DFT results

With PBEsol on HSE06 bands + spin-orbit coupling, we obtain for CdZn2S2Se in P3m1 an orientation-averaged electron mobility at 300 K of 471.3 cm² V⁻¹ s⁻¹, an electron mobility (⊥ c, 300 K) of 461.4 cm² V⁻¹ s⁻¹, a c-axis electron mobility μn (300 K) of 491.2 cm² V⁻¹ s⁻¹, a hole mobility at 300 K averaged over x, y and z of 47.72 cm² V⁻¹ s⁻¹, a basal-plane μp at 300 K of 66.71 cm² V⁻¹ s⁻¹ and a 300 K hole mobility along the crystallographic c axis of 9.742 cm² V⁻¹ s⁻¹.
Calculations on WSSe in P-3m1, no. 164 ((0001)-plane biaxial strain: -0.8%) with PBEsol on HSE06 bands + spin-orbit coupling yield an orientation-averaged electron mobility at 300 K of 230.3 cm² V⁻¹ s⁻¹, an electron mobility (strain-plane average, 300 K) of 226.5 cm² V⁻¹ s⁻¹, an electron drift mobility at 300 K, perpendicular to the strain plane of 238.0 cm² V⁻¹ s⁻¹, a hole mobility at 300 K averaged over x, y and z of 279.6 cm² V⁻¹ s⁻¹ and a μp (∥ strained plane, avg., 300 K) of 337.3 cm² V⁻¹ s⁻¹.
With PBEsol on HSE06 bands + spin-orbit coupling, we obtain for In3P2As in P3m1, no. 156 an orientation-averaged electron mobility at 300 K of 5798 cm² V⁻¹ s⁻¹, an electron mobility (⊥ c, 300 K) of 5844 cm² V⁻¹ s⁻¹, a c-axis electron mobility μn (300 K) of 5707 cm² V⁻¹ s⁻¹, a hole mobility at 300 K averaged over x, y and z of 290.7 cm² V⁻¹ s⁻¹, a basal-plane μp at 300 K of 400.6 cm² V⁻¹ s⁻¹ and a 300 K hole mobility along the crystallographic c axis of 70.86 cm² V⁻¹ s⁻¹.
With PBEsol on HSE06 bands + spin-orbit coupling, we obtain for YInN2 in Pmn2_1, no. 31 an orientation-averaged electron mobility at 300 K of 630.2 cm² V⁻¹ s⁻¹ and a hole mobility at 300 K averaged over x, y and z of 15.77 cm² V⁻¹ s⁻¹.
Calculations on cubic aluminum nitride in F-43m, no. 216 (+3% strain applied along the [001] axis) with PBEsol on HSE06 bands + spin-orbit coupling yield an orientation-averaged electron mobility at 300 K of 711.0 cm² V⁻¹ s⁻¹, a μe along the stress axis at 300 K of 789.0 cm² V⁻¹ s⁻¹, a μn (⊥ stress, avg., 300 K) of 671.9 cm² V⁻¹ s⁻¹, a hole mobility at 300 K averaged over x, y and z of 44.61 cm² V⁻¹ s⁻¹, a hole mobility along the stress direction at 300 K of 29.90 cm² V⁻¹ s⁻¹ and an average μh normal to the stress axis at 300 K of 51.96 cm² V⁻¹ s⁻¹. In the lab, unstrained AlN (P63mc) shows an electron mobility of 426 cm²/(V s). In the lab, unstrained AlN (wurtzite, P63mc) shows a hole mobility of 14 cm²/(V s) (300 K, intrinsic).
With PBEsol on HSE06 bands + spin-orbit coupling, we obtain for indium nitride in F-43m, no. 216 (+1.2% strain applied along the [111] axis) an orientation-averaged electron mobility at 300 K of 12130 cm² V⁻¹ s⁻¹, a μe along the stress axis at 300 K of 11590 cm² V⁻¹ s⁻¹ and a μn (⊥ stress, avg., 300 K) of 12400 cm² V⁻¹ s⁻¹. Experiment gives unstrained InN (zincblende, F-43m) an electron mobility of 220 cm²/(V s) (300 K).
Calculations on herzenbergite (tin monosulfide) with PBEsol on HSE06 bands + spin-orbit coupling yield an orientation-averaged electron mobility at 300 K of 207.7 cm² V⁻¹ s⁻¹, an electron mobility (strain-plane average, 300 K) of 236.7 cm² V⁻¹ s⁻¹, an electron drift mobility at 300 K, perpendicular to the strain plane of 149.5 cm² V⁻¹ s⁻¹, a hole mobility at 300 K averaged over x, y and z of 35.55 cm² V⁻¹ s⁻¹, a μp (∥ strained plane, avg., 300 K) of 50.01 cm² V⁻¹ s⁻¹ and a p-type carrier mobility at 300 K, perpendicular to the plane of applied strain of 6.623 cm² V⁻¹ s⁻¹. In experiments on SnS (Pnma), the electron mobility is 13 cm²/(V s) (orthorhombic) and the hole mobility is 90 cm²/(V s) (single crystal, 1e+18 carriers per cm³, 300 K, p-type).
Calculations on YAlN2 in P3m1, no. 156 (+3% strain applied along the [1-100] axis) with PBEsol on HSE06 bands + spin-orbit coupling yield an orientation-averaged electron mobility at 300 K of 348.2 cm² V⁻¹ s⁻¹, a μe along the stress axis at 300 K of 373.4 cm² V⁻¹ s⁻¹ and a μn (⊥ stress, avg., 300 K) of 335.6 cm² V⁻¹ s⁻¹.
Calculations on ordered Sc0.5In0.25Al0.25N in C2/m, no. 12 with PBEsol on HSE06 bands + spin-orbit coupling yield an orientation-averaged electron mobility at 300 K of 144.7 cm² V⁻¹ s⁻¹ and a hole mobility at 300 K averaged over x, y and z of 83.77 cm² V⁻¹ s⁻¹.
With PBEsol on HSE06 bands + spin-orbit coupling, we obtain for ordered Al0.5Ga0.5N in Pmn2_1, no. 31 an orientation-averaged electron mobility at 300 K of 915.2 cm² V⁻¹ s⁻¹ and a hole mobility at 300 K averaged over x, y and z of 61.91 cm² V⁻¹ s⁻¹. As measured, Al0.5Ga0.5N (alloy, P63mc) has an electron mobility of 33.6 cm²/(V s) (film, doped, 1.4e+18 carriers per cm³, 295 K, Hall mobility, van der Pauw Hall effect). As measured, Al0.5Ga0.5N (alloy, wurtzite, P63mc) has a hole mobility of 2.7 cm²/(V s) (film, 2.2e+17 carriers per cm³, p-type, Mg-doped, on AlN/sapphire template).
Calculations on ordered Mg0.5Zn0.5Se in P-4m2, no. 115 ((001)-plane biaxial strain: +2.25%) with PBEsol on HSE06 bands + spin-orbit coupling yield an orientation-averaged electron mobility at 300 K of 415.2 cm² V⁻¹ s⁻¹, an electron mobility (strain-plane average, 300 K) of 417.0 cm² V⁻¹ s⁻¹, an electron drift mobility at 300 K, perpendicular to the strain plane of 411.6 cm² V⁻¹ s⁻¹, a hole mobility at 300 K averaged over x, y and z of 40.50 cm² V⁻¹ s⁻¹, a μp (∥ strained plane, avg., 300 K) of 33.26 cm² V⁻¹ s⁻¹ and a p-type carrier mobility at 300 K, perpendicular to the plane of applied strain of 54.97 cm² V⁻¹ s⁻¹.
With PBEsol on HSE06 bands + spin-orbit coupling, we obtain for rutile GeO2 in P42/mnm (+1.5% shear strain between [001] and [100]) an orientation-averaged electron mobility at 300 K of 433.0 cm² V⁻¹ s⁻¹.
With PBEsol on HSE06 bands + spin-orbit coupling, we obtain for In4NP3 in P-4m2, no. 115 an orientation-averaged electron mobility at 300 K of 5240 cm² V⁻¹ s⁻¹, an electron mobility (⊥ c, 300 K) of 5240 cm² V⁻¹ s⁻¹, a c-axis electron mobility μn (300 K) of 5239 cm² V⁻¹ s⁻¹, a hole mobility at 300 K averaged over x, y and z of 156.0 cm² V⁻¹ s⁻¹, a basal-plane μp at 300 K of 180.5 cm² V⁻¹ s⁻¹ and a 300 K hole mobility along the crystallographic c axis of 106.9 cm² V⁻¹ s⁻¹.
With PBEsol on HSE06 bands + spin-orbit coupling, we obtain for AlBN2 in P-4m2 an orientation-averaged electron mobility at 300 K of 462.5 cm² V⁻¹ s⁻¹, an electron mobility (⊥ c, 300 K) of 465.4 cm² V⁻¹ s⁻¹, a c-axis electron mobility μn (300 K) of 456.7 cm² V⁻¹ s⁻¹, a μe along the stress axis at 300 K of 465.4 cm² V⁻¹ s⁻¹ and a μn (⊥ stress, avg., 300 K) of 461.1 cm² V⁻¹ s⁻¹.
Calculations on zirconium disulfide in R-3m, no. 166 ((0001)-plane biaxial strain: -1%) with PBEsol on HSE06 bands + spin-orbit coupling yield an orientation-averaged electron mobility at 300 K of 45.52 cm² V⁻¹ s⁻¹, an electron mobility (strain-plane average, 300 K) of 55.06 cm² V⁻¹ s⁻¹, an electron drift mobility at 300 K, perpendicular to the strain plane of 26.45 cm² V⁻¹ s⁻¹, a hole mobility at 300 K averaged over x, y and z of 24.62 cm² V⁻¹ s⁻¹, a μp (∥ strained plane, avg., 300 K) of 12.32 cm² V⁻¹ s⁻¹ and a p-type carrier mobility at 300 K, perpendicular to the plane of applied strain of 49.21 cm² V⁻¹ s⁻¹. When ZrS2 (C6 (CdI2 type), P-3m1) is measured, the electron mobility is 4.3 cm²/(V s) (single crystal, 1.1e+18 carriers per cm³, in the basal plane, 298 K, Hall mobility, n-type).
With PBEsol on HSE06 bands + spin-orbit coupling, we obtain for zinc silicon nitride in R3m, no. 160 (under an applied pressure of 5 GPa) an orientation-averaged electron mobility at 300 K of 314.9 cm² V⁻¹ s⁻¹, an electron mobility (⊥ c, 300 K) of 354.9 cm² V⁻¹ s⁻¹ and a c-axis electron mobility μn (300 K) of 235.0 cm² V⁻¹ s⁻¹.